DFT results

Sc3Hf2ZrFeTe2 (space group Amm2, orthorhombic) by PBEsol (remark: doubtful: it includes the strain energy of another functional's geometry) -> formation energy per atom -0.62 eV/atom
TaNbC2 (space group P4/mmm, tetragonal), V_Nb×, 32-atom cell, μi = μi(pure element) by LDA -> ΔEf 5.02 eV
PdNi (space group P-3m1, trigonal) by LDA (remark: doubtful: it includes the strain energy of another functional's geometry) -> formation energy per atom 0.11 eV/atom
beta-Ge3N4 (space group P63/m), (0001) surface, 4.7 Å film by PBE+D3 (remark: doubtful: it includes the strain energy of another functional's geometry) -> specific surface energy 2.13 J m-2
BeGeAsP (space group Pm, monoclinic) by rSCAN -> N(E) within ~0.4 eV of EF 0.041 states/eV per atom
PbGeSi6C6Sn2 (space group Pm, monoclinic), nanosheet, layer count 2 by rVV10 -> nearest-neighbor distance averaged over all atoms 2.027 Å, geometric thickness (center to center of the outermost atoms) 26.07 Å, mean interlayer distance 14.69 Å
GeSn3O8 (space group P2/m, monoclinic) by PBEsol -> crystallographic density Dx 6.714 g/cc, nearest-neighbor distance averaged over all atoms 1.991 Å, a-axis length 4.672 Å, unit-cell edge length b 3.141 Å, cell parameter along the c axis 9.383 Å, β (conventional cell) 90.62 deg
CsAlO2 (space group Fd-3m, cubic), H_i×, 32-atom simulation cell by LDA -> computed width of the largest electronic gap close to EF 2.400 eV, computed highest occupied to lowest unoccupied eigenvalue gap 0.000 eV
ε-W2C, S_C (site 1 of 2), on 1 of 9 sublattice sites by PBEsol (remark: doubtful: it includes the strain energy of another functional's geometry) -> substitution energy 2.47 eV
Co2PtSi6 (space group P-3m1) by PBEsol (remark: doubtful) -> N(E) within ~0.2 eV of EF 0.253 states/eV per atom
AuCuIn2 (space group P-3m1), (10-10) surface, 10.9 Å film by PBEsol -> nearest-neighbor distance averaged over all atoms 2.627 Å, slab thickness between the outermost nuclei 9.305 Å, minimum distance between any two atoms 2.561 Å
Li2CO3 (space group C2/m, monoclinic) by PBE -> me* 1.70 m0
orthorhombic OsB2 (space group Pmmn, orthorhombic), V_Os×, 24-atom supercell, Os-rich conditions by PBE (remark: doubtful: it includes the strain energy of another functional's geometry) -> ΔEf 2.99 eV
Mn2ZnAl (space group P4/mmm), (110) surface, 3.8 Å film by PBEsol -> nearest-neighbor distance averaged over all atoms 2.559 Å, slab thickness between the outermost nuclei 2.155 Å, minimum distance between any two atoms 2.555 Å
InGaAlN3 (space group P3m1, trigonal), Al_Ga× (site 1 of 2), 36-atom cell, μi = μi(pure element) by LDA (remark: doubtful: it includes the strain energy of another functional's geometry) -> ΔEf -1.81 eV
epsilon-CoSi by PBEsol -> average volume per atom 10.5 Å3/atom
Ti (space group Fm-3m, cubic), (001) face, d_slab = 10.3 Å by LDA -> specific surface energy 1.89 J m-2 [experiment: Ti (phase not stated): mean surface energy 1.7 J/m² (high temperature, printed temperature unit doubtful)]
Ti2TaCo9 (space group P4/mmm, tetragonal), Al_Co (site 4 of 4), 11.1% Al-doped by WC -> N(E) within ~0.4 eV of EF 0.961 states/eV per atom
Zn2Sc3GaO8 (space group R-3m, rhombohedral) by PBE -> me* 0.32 m0
Cs4SnPb3I12 (space group Im-3m, cubic) by PET-MAD-S 1.6 (machine-learned potential) -> K0 15 GPa
GaAlAs2 (space group Pmn2_1, orthorhombic), (100) face, d_slab = 8.1 Å by LDA -> computed lowest direct bandgap 1.730 eV
C, F_C in a sheet, on 1 of 32 sublattice sites by PBEsol -> a-axis length 2.459 Å, geometric thickness (center to center of the outermost atoms) 2.005 Å, average bond length at the dopant site (3 nearest neighbors) 2.018 Å, per-atom area change ΔA/A0 -2.216 %
BaSrSi12 (space group Amm2, orthorhombic) by PBE (remark: doubtful: it includes the strain energy of another functional's geometry) -> mixing energy relative to SrSi6 and BaSi6 in the Cmcm structure 0.574 meV atom⁻¹
In6SbAs4P (space group Cm, monoclinic), Sb_In× (site 4 of 4), 36-atom simulation cell by PBE (remark: doubtful) -> net spin magnetization integrated over the cell 0.193 μ_B, max. atomic spin moment ms 0.044 μ_B
In3Ga2P3As2 (space group R3m, rhombohedral), (11-20) face, d_slab = 4.1 Å by PBEsol -> computed bandgap energy 1.65 eV
BiYO2Te (space group I4mm, tetragonal), (100) face, d_slab = 7.8 Å by rev-vdW-DF2 (remark: doubtful: it includes the strain energy of another functional's geometry) -> specific surface energy 0.93 J m-2
Sc2AlB5N8 (space group Cm, monoclinic) by r²SCAN -> average distance d_avg from Al to the 4 nearest atoms 1.943 Å, average distance d_avg from Sc to the 4 nearest atoms 2.139 Å
Ga3As2P (space group I-4m2, tetragonal), (100) face, d_slab = 10.0 Å by PBE0@PBE -> computed lowest direct bandgap 2.647 eV
TiPdSi2 (space group P2_1/m, monoclinic), (010) face, d_slab = 5.3 Å by PBEsol -> work function 4.43 eV
VMoO5 (space group P4/n, tetragonal) by HSE06 -> max. atomic spin moment ms 0.685 μ_B [experiment: ordered moment 0.41 μB (for V, 2 K, neutron powder diffraction)]
La2Zn17 (space group R-3m), Ca substituting for La, 1 in 4 by r²SCAN -> a-axis length 9.004 Å, cell parameter along the c axis 13.13 Å, average bond length at the dopant site (19 nearest neighbors) 3.296 Å, relative change in volume per atom -0.621 %
VNbO4 (space group Imm2, orthorhombic), (100) face, d_slab = 7.9 Å by HSE06+D3(BJ) -> max. atomic spin moment ms 1.393 μ_B